With PBE+D3(BJ), we obtain for magnesium silicon nitride [R3m] (with the lattice vectors of MgGeN2) a bulk modulus of 89 GPa. In experiments on unstrained MgSiN2 (Pna21), the bulk modulus is 184 GPa (powder).